DFT results

crystal & space group & system & functional & result & measured \\
\hline
BeGeP2 & Cm & - & DFT (PBE) & cell parameter a 6.412 Å; b-axis lattice constant 3.703 Å; lattice parameter c 6.387 Å; ρ 3.337 g/cm3; ⟨dNN⟩ 2.221 Å; mean separation ⟨d⟩ between phosphorus and its 4 closest neighbors 2.278 Å & - \\
monoclinic Sn2S2SeTe & Cm & - & rVV10 & avg. interlayer spacing 6.115 Å & - \\
tetragonal HfTiCN(110) & P4/mmm & 9.0 Å slab & DFT-LDA & density of states within about 0.2 eV of the Fermi energy 0.255 states/eV per atom & - \\
hexagonal SnTaS2(11-20) & P63/mmc & 4.9 Å slab & DFT (PBEsol) & WF 4.47 eV & - \\
CrB-type PbBa(001) & - & 7.2 Å slab & AM05 & surface energy σ 0.56 J/m² & - \\
NaAuTe & P63/mmc & (11-20) surface, 4.7 Å film & MS2 & ionization potential 3.79 eV & - \\
HfZrSn2S4Se4 & C2/m & - & r2SCAN+rVV10 & volume per atom 24.5 Å3/atom & - \\
CaF2-type platinum dialuminide & - & - & DFT (PBEsol) & volume per atom 17.1 Å3/atom & volume 17.20 Å³/atom (diffraction) \\
monoclinic GeSi5N8 & Pm & V_Si^{0} (site 2 of 5), supercell of 28 atoms & r2SCAN meta-GGA & highest spin magnetic moment among all atomic sites 0.743 Bohr magnetons & - \\
tetragonal dihafnium silicide(101) & I4/mcm & 14.0 Å slab & DFT-LDA & surface energy σ 2.48 J/m² & - \\
B2 NiAl & Pm-3m & (110) surface, 6.1 Å film & DFT (PBEsol) & density of states within about 0.2 eV of the Fermi energy 0.554 states/eV per atom & - \\
hexagonal barium silicide(11-20) & P6/mmm & 10.2 Å slab & DFT (PBEsol) & WF 3.13 eV & - \\
tetragonal Ni2CeGe2 & I4/mmm & - & DFT (PBEsol) & calculated band-gap energy 0.00 eV & band gap 0 eV (a metal, no gap) \\
orthorhombic InAuSb & Amm2 & - & optB88-vdW & calculated band-gap energy 0.00 eV & - \\
trigonal OsTiP & P31m & V_Os^{0}, 27-atom cell, chemical potentials of the pure elements & PET-MAD-S 1.6 (machine-learned potential) & E_form 1.06 eV & - \\
orthorhombic AlInN2 & Pmn21 & - & DFT (PBE) & ρ 5.391 g/cm3; ⟨dNN⟩ 1.962 Å; cell parameter a 3.323 Å; b-axis lattice constant 5.899 Å; lattice parameter c 5.337 Å; mean separation ⟨d⟩ between indium and its 4 closest neighbors 2.161 Å & - \\
trigonal Si2GeSn & P3m1 & V_Sn^{0}, 36-atom cell, chemical potentials of the pure elements & PET-OMat-S (machine-learned potential) & E_form 1.69 eV & - \\
AuCdSb & F-43m & (110) surface, 7.1 Å film & DFT (PBE) & ⟨dNN⟩ 2.804 Å; geometric slab thickness excluding atomic radii 5.137 Å; separation of the closest pair of atoms 2.734 Å & - \\
trigonal GaIn2AsSb2 & P3m1 & - & PET-OMat-S (machine-learned potential) & modulus of rigidity (Hill average) 21.44 GPa; Hill-averaged Young's modulus 54.79 GPa; c11 73.20 GPa; c12 27.12 GPa; c13 22.07 GPa; c33 80.67 GPa & - \\
trigonal bismuth tellurium iodide & P3m1 & two-dimensional structure, 3L & revPBE+D3(BJ) & calculated min. direct gap 1.024 eV & bulk BiTeI (P-3m1): band gap 0.38 eV \\
orthorhombic Al6CuRu5 & Cmmm & V_Ru^{0} (site 2 of 3), supercell of 24 atoms & DFT (PBEsol) & average outward displacement of the defect's nearest neighbors -0.023 Å; largest displacement of a host atom 0.032 Å & - \\
orthorhombic Co4Rh(010) & Immm & 3.5 Å slab & DFT (PBEsol) & WF 4.73 eV & - \\
tetragonal barium dioxide(110) & - & 13.3 Å slab & r2SCAN meta-GGA & ionization potential 3.36 eV & - \\
monoclinic Zn2Hg3SeTe4 & Cm & - & Stillinger-Weber (force field) & volume per atom 30.2 Å3/atom & - \\
monoclinic Ga2InScO6 & Cm & - & DFT (PBE) & volume per atom 12.5 Å3/atom & - \\
tetragonal gallium(III) antimonide & I-4m2 & - & DFT (PBEsol) & volume per atom 22.8 Å3/atom & - \\
trigonal SiGe5C6(10-10) & P31m & 4.8 Å slab & PET-OMat-S (machine-learned potential) & surface energy σ 1.13 J/m² & - \\
211 MAX phase AlTi2C(11-20) & - & 4.6 Å slab & DFT (PBE) & density of states within about 0.2 eV of the Fermi energy 0.832 states/eV per atom & - \\
Cd2PI & P3m1 & (11-20) surface, 4.3 Å film & DFT (PBEsol) & ionization potential 5.69 eV & - \\
β-tin-type indium monoantimonide(100) & - & 5.8 Å slab & PW91 & surface energy σ 0.20 J/m² & - \\
2H-barium cobaltate & - & - & LDA+U & calculated band-gap energy 0.00 eV & - \\
zinc(II) fluoride & - & thin (001)-oriented layer, around 8 angstroms thick, outermost zinc swapped out for magnesium & DFT (PBEsol) & ⟨dNN⟩ 1.934 Å; z_max − z_min of the atomic positions 6.286 Å; nearest-neighbour separation between a substitutional atom and the host film 1.888 Å & - \\